First-principles data

YScBN3 (P3m1) by r²SCAN -> lowest ω_opt(Γ) (< 0 if imaginary) -534.3 cm-1
monoclinic TiNb5W2C4 (#6), uniaxially strained by +1.6% along [001], zero transverse strain by PBEsol -> mean nearest-neighbour (NN) spacing 2.141 Å, smallest first-neighbour distance of niobium 2.157 Å, longest Nb bond length in the first coordination shell 2.234 Å
orthorhombic Na2NiVF7 (#74) by PBE+U -> max. atomic spin moment ms 1.880 Bohr magnetons
monoclinic InAl3P4 (#6), pressure: 0.5 GPa by GFN1-xTB (tight binding) -> volume per atom 23 Å³/atom
rhombohedral RhCo (#166), biaxially strained by +1.5% in the (0001) plane by PBE -> lattice strain Δd/d0 of the (0001) planes -0.814 %
Nb2W3C2N3 (P-6m2), +2% biaxial strain in the (0001) plane by r²SCAN -> electronic density of states near the Fermi level (within about 0.2 eV) 0.241 states/eV per atom, average in-plane stress (σxx + σyy)/2 (tensile > 0) 14.88 GPa
cubic HAlO2 (#205), uniaxial [001] strain of +1.6% by r²SCAN -> volume per atom 7 Å³/atom [lab value: unstrained HAlO2 (Pnma): volume 7.37 Å³/atom (diffraction)]
tetragonal RbKMnF4 (#107) by SevenNet-0+D3(BJ) (machine-learned potential) -> lowest ω_opt(Γ) (< 0 if imaginary) 76.56 cm-1